Calculated properties

HSE06 run on Al2PAs [No. 160], under an applied pressure of 1 GPa finished: calculated band gap = 2.09 eV
HSE06@PBE run on chalcopyrite CdSnP2 finished: calculated smallest direct gap = 1.046 eV [measured: band gap 1.14 eV]
PET-OMat-S (machine-learned potential) run on YAsSe2Te2 [No. 187] (remark: doubtful: it includes the strain energy of another functional's geometry) finished: formation energy = -0.54 eV per atom
PBE+rVV10L run on AuCuSn2 [Pmma], +3% uniaxial strain along [010], other dimensions held finished: density of states within about 0.2 eV of the Fermi level = 0.376 states/eV per atom
PBEsol run on TiPdSi2 [Pmn21], -1% uniaxial strain along [001] finished: volume = 14.1 Å³ per atom
SevenNet-0 (machine-learned potential) run on platinum nickel germanide PtNiGe [No. 6], [001] axis strained uniaxially by -2% finished: energy relative to the unstrained cell = 0.649 meV/atom, uniaxial stress, positive in tension = -0.628 GPa
r2SCAN run on Ge3Si5C4 [No. 6], (100) biaxial strain, ε = +0.8% (remark: doubtful) finished: energy relative to the unstrained cell = 1.179 meV/atom
PBE run on WZ GaAs, [0001] axis strained uniaxially by +0.75% finished: volume = 24.1 Å³ per atom [measured: unstrained GaAs (F-43m): volume 22.59 Å³/atom (diffraction)]
GFN1-xTB (tight binding) run on Pb4SSe3 [R-3m], +1% uniaxial strain along [11-20] finished: energy relative to the unstrained cell = 0.404 meV/atom, uniaxial stress, positive in tension = 0.543 GPa
PET-OMAD-S (machine-learned potential) run on tin oxide SnO2 [No. 136], lattice fixed to that of PbO2 finished: elastic constant C44 = 61.50 GPa, Poisson's ratio (Hill average) = 0.182, longitudinal speed of sound in a polycrystal = 4.951 km/s, transverse speed of sound in a polycrystal = 3.087 km/s, elastic Debye temperature = 417.1 K [measured: unstrained SnO2 (cassiterite, P42/mnm): transverse speed of sound 3.4 km/s; unstrained SnO2 (rutile, P42/mnm): Poisson's ratio 0.294 (298 K, Hill average from single-crystal constants, ultrasonic pulse), longitudinal speed of sound 6.91 km/s (polycrystal), Debye temperature 554.8 K (298 K, from elastic constants, Hill average of measured single-crystal constants)]
PW91 run on BiIn3O6 [R3], +1.2% biaxial strain in the (11-20) plane (remark: doubtful) finished: hole mass (harmonic mean over directions) = 2.542 m_e
PBEsol run on molybdenum selenide MoSe2, 2D sheet (remark: without LO-TO splitting) finished: highest zone-center phonon frequency = 356 cm⁻¹
MACE-MPA-0 (machine-learned potential) run on Ga3AsSb2 [Imm2], +3.6% shear strain between [010] and [001] finished: energy relative to the unstrained cell = 4.218 meV/atom, shear stress = 1.353 GPa
PET-OMAD-S (machine-learned potential) run on GaAlAsBi [No. 160], (11-20) biaxial strain, ε = +0.5% finished: volume = 27.4 Å³ per atom
PBE+U run on Na3Ag3NiO4 [P63mc] finished: lattice constant a = 8.799 Å, lattice constant c = 5.405 Å
PBEsol run on Cu2SeSO8 [No. 38], (001) biaxial strain, ε = -3% finished: lattice constant a = 6.285 Å, lattice constant b = 5.223 Å, lattice constant c = 8.091 Å, density = 4.578 g/cm³, mean distance to the nearest neighbour = 1.640 Å, shortest distance from Se to its first shell of neighbours = 1.649 Å